First-principles data

TiHfSe4 [#164], As_Se (next to 3 Ti), doped with 25% arsenic
functional: LDA
N(E) within ~0.4 eV of EF: 0.424 states/eV per atom

wurtzite boron monophosphide(10-10), film thickness 8.3 Å
functional: RPBE
remark: doubtful: it includes the strain energy of another functional's geometry
surface energy: 1.5 J/m^2

Ca4P2O(100) [#139], film thickness 6.7 Å
functional: HSE06
remark: doubtful: the step to a band edge, which was taken from another method's bands, may not hold here
electron affinity (EA): 3.1 eV

Ga3AlAsSb3 [#160], neutral Vac_As, 32 atoms per supercell
functional: PBEsol
mean outward displacement of first-shell atoms from the defect site: -0.547 Å
greatest distance moved by any host atom: 2.107 Å

AgTlSe(010) [#62], film thickness 7.0 Å
functional: PBE
surface energy: 0.2 J/m^2

lutetium nickel borocarbide (LuNi2B2C) [#139], O_B, 1 of 10 replaced
functional: PBEsol
N(E) within ~0.4 eV of EF: 0.360 states/eV per atom

HfGeSi4N8 [#6]
functional: GFN1-xTB (tight binding)
V/N: 12 Å^3/atom

MoSeTe [#8], ultrathin sheet, 1L
functional: PBE+D3(BJ)
IP: 5.0 eV

SnSiO4 [Pmn21], (100) surface, 4.4 Å film
functional: PBE
remark: doubtful: it includes the strain energy of another functional's geometry
surface energy: 1.6 J/m^2

Mg5Se2Te3 [#12], neutral Vac_Mg (site 3 of 3), 40 atoms per supercell
functional: mBJ
remark: doubtful: the moment doesn't fit the electron count, so bands are partly filled on this k-mesh
calculated largest spacing between adjacent energy levels near the Fermi level: 1.407 eV
calculated E_LUMO − E_HOMO: 0.000 eV

CsScBr3 [#221]
functional: PBE
bulk elastic modulus: 27 GPa

Ni5CuAl6(010) [#65], film thickness 18.3 Å
functional: PBEsol
work function Φ: 4.8 eV

silicon(IV) oxide (SiO2) [#4], (100)-oriented surface, film thickness 8.7 Å
functional: HSE06@PBE
calculated E_gap: 7.0 eV
measured: bulk SiO2 (P3221): optical gap = 9.65 eV (low-loss EELS onset)

Cd2Zn6SeS5Te2 [#35]
functional: PBE
mean nearest-neighbour (NN) distance of sulfur for a coordination number of 4: 2.453 Å

SnSSe [P3m1], sheet, 2 layers
functional: PET-MAD-S 1.6+D3(BJ) (machine-learned potential)
cleavage energy Ecl: 0.3 J/m^2

NiPd [#164], Cu_Pd (next to 3 Ni and 9 Pd), doped with 16.7% copper
functional: PBE
lattice parameter a: 2.661 Å
cell length c: 12.76 Å
average of the 12 shortest interatomic distances from the doping site: 2.628 Å
per-atom volume change ΔV/V0: -2.133 %

GaAlN2 [P3m1], neutral Ga-on-Al antisite, under -2% of biaxial strain in the (0001) plane, 36-atom cell, from the pure elements
functional: LAK
remark: doubtful: it includes the strain energy of another functional's geometry
E_form: 1.9 eV

WMo2(001) [#69], film thickness 13.4 Å
functional: PBE
calculated E_gap: 0.0 eV

Ti2SiGe [#47], neutral Vac_Si, 32 atoms per supercell
functional: PBE
N(E) within ~0.4 eV of EF: 0.743 states/eV per atom

Pd2GeSi [#31], In_Ge, doped with 25% indium
functional: SCAN
N(E) within ~0.4 eV of EF: 0.252 states/eV per atom

ScBSe3(100) [#119], film thickness 3.6 Å
functional: PBEsol
electron affinity (EA): 4.7 eV

gallium bismide (GaBi), thin film exposing the (110) face, thickness ~9 Å, As replacing the outermost Bi atoms
functional: LDA
electron affinity (EA): 4.7 eV

monoclinic indium(II) selenide, ultrathin sheet, 1L
functional: MACE-MPA-0+D3(BJ) (machine-learned potential)
cleavage energy Ecl: 0.5 J/m^2

Fe3NiB4 [Pm]
functional: PBEsol
calculated E_gap: 0.0 eV

Na2LiSn [P63/mmc]
functional: PET-OMat-S (machine-learned potential)
frequency of the lowest Γ-point optical mode (negative values denote imaginary frequencies): 45.77 cm⁻¹

Cs2CdSe2O6 [#166], Zn_Cd, 1 of 4 replaced
functional: PET-OMat-S (machine-learned potential)
substitution energy: 0.0 eV

rutile VO2 [P42/mnm], (001) surface, 4.3 Å film
functional: PBE
surface energy: 1.4 J/m^2

WMoSi4 [#65]
functional: PBEsol
frequency of the lowest Γ-point optical mode (negative values denote imaginary frequencies): 176.0 cm⁻¹

TaMoCN [#187], P_N, 1 of 8 replaced
functional: r²SCAN
remark: doubtful: it includes the strain energy of another functional's geometry
substitution energy: 1.6 eV

CSi5 [#12]
functional: PBE
lattice parameter a: 6.205 Å
b: 10.94 Å
cell length c: 6.149 Å

indium gallium zinc oxide (InGaZnO4) [#160], neutral Ga_In, vs. pure elements, 28 atoms/cell
functional: PBE
remark: doubtful: it includes the strain energy of another functional's geometry
E_form: -0.6 eV

AgCu2Al3 [#10]
functional: WC
N(E) within ~0.4 eV of EF: 0.315 states/eV per atom